Calculated properties

Q: What does GGA-PBEsol give for beta-quartz silica (remark: doubtful)?
A: The hole mass (harmonic mean over directions) is 2.963 m_e.

Q: What does PBE0 give for Zn4RbAs3 (P4/mmm) (biaxially strained by +1.5% in the (001) plane, cell otherwise fixed)?
A: The calculated band gap is 1.04 eV.
Experiment gives unstrained Zn4RbAs3 (P4/mmm) a band gap of 0.58 eV (polycrystal, Arrhenius fit of intrinsic resistivity above 595 K).

Q: What does B3LYP give for CdSiN2 (P3m1)?
A: The calculated smallest direct gap is 1.032 eV.

Task: estimate the GGA-PBEsol result for AlCd3Pt3As (Pmm2).
Answer: calculated band gap 0.00 eV

Task: estimate the MEAM (force field) result for Ni2FeMn (Pmmm) (remark: doubtful: it relaxed to a cell whose proportions differ from the given one's by over 8%; without LO-TO splitting).
Answer: top optical phonon 270 cm⁻¹

Task: estimate the GGA-PBE result for a sheet of FeBr2 (on the lattice of CuBr2) (remark: doubtful: it relaxed to a cell whose proportions differ from the given one's by over 8%).
Answer: lowest optical phonon at the zone centre (negative if imaginary) 72.68 cm⁻¹

Q: What does GGA-PBE give for ZrN (P63/mmc) (-3% uniaxial strain along [1-100])?
A: The density of states within about 0.2 eV of the Fermi level is 0.285 states/eV per atom, the energy relative to the unstrained cell is 14.91 meV/atom and the uniaxial stress, positive in tension is -12.95 GPa.

Task: estimate the GGA-PBEsol result for AgAuCu2 (Pmm2).
Answer: energy of formation 0.06 eV per atom

Task: estimate the vdW-DF-C09 result for PdCoNi6 (R-3m) (at 10 GPa).
Answer: net moment 0.66 μB per atom

Q: What does rev-vdW-DF2 give for Hg2ClI (I4mm)?
A: The hole mass (harmonic mean over directions) is 0.730 m_e, the shear modulus (Hill average) is 6.48 GPa, the Young's modulus (Hill average) is 17.50 GPa, the elastic constant C11 is 17.43 GPa and the elastic constant C12 is 15.56 GPa.

Task: estimate the PBE0 result for MoWS2Se2 (P-6m2).
Answer: calculated band gap 1.63 eV
When MoWS2Se2 (alloy, P63/mmc) is measured, the optical gap is 1.74 eV (nanostructure, UV-Vis absorbance).

Task: estimate the PBE+D3(BJ) result for W2Mo2S3Se5 (P3m1) (+0.75% biaxial strain in the (0001) plane).
Answer: calculated smallest direct gap 0.985 eV

Task: estimate the PET-OMat-S (machine-learned potential) result for VNb4N5 (R-3m).
Answer: elastic constant C44 156.1 GPa

Q: What does GGA-PBEsol give for jacutingaite HgPt2Se3?
A: The energy of formation is -0.38 eV per atom.

Task: estimate the PET-OMat-S (machine-learned potential) result for fcc iron (remark: not the ground state).
Answer: longitudinal speed of sound in a polycrystal 5.144 km/s, transverse speed of sound in a polycrystal 3.325 km/s and elastic Debye temperature 498.8 K
In experiments on Fe (Im-3m), the longitudinal speed of sound is 5.85 km/s (293 K, isotropic solid), the transverse speed of sound is 3230 m/s (from measured elastic properties) and the Debye temperature is 453 K (calorimetric, fitted to heat capacity curve).

Q: What does MACE-MPA-0 (machine-learned potential) give for BiCo2CuO4 (C2/m)?
A: The lowest optical phonon at the zone centre (negative if imaginary) is -35.32 cm⁻¹.